First-principles data

DFT (PBE) predicts that spinel CdCr$_{2}$Se$_{4}$ (Fd$\bar{3}$m, #227) has a bulk modulus of 66 GPa. Experimentally, it has a bulk modulus of 81 GPa (powder, 300 K, synchrotron XRD in helium). DFT (r2SCAN) gives gamma-TiAl (P4/mmm) a bulk modulus of 114 GPa. Experiment gives TiAl (γ, P4/mmm) a bulk modulus of 110 GPa (298 K).